Computed values

| formula | symmetry | case | theory | volume per atom [Å^3/atom] | measured |
|---|---|---|---|---|---|
| SnSi2O6 | C2 | -2.4% biaxial strain in the (010) plane | MACE-MPA-0 (machine-learned potential) | 14 | - |
| GeSi3O8 | C2/m | - | SevenNet-0 (machine-learned potential) | 8 | - |
| MoRu11 | No. 155 | - | DFT (PBE) | 14 | - |
| LiSb2 | No. 63 | - | PET-OMat-S (machine-learned potential) | 25 | - |
| hexagonal-diamond Ge | P63/mmc | +2.4% biaxial strain in the (0001) plane | r2SCAN meta-GGA | 24 | unstrained Ge (Fd-3m): volume 22.63 Å³/atom (diffraction) |
| SrHfSb2Te2 | No. 99 | - | PET-OMat-S (machine-learned potential) | 29 | - |
| anatase-type SnO2 | - | - | SCAN | 14 | SnO2 (P42/mnm): volume 11.92 Å³/atom (diffraction) |
| MgSnO2 | No. 99 | - | SevenNet-0+D3(BJ) (machine-learned potential) | 16 | - |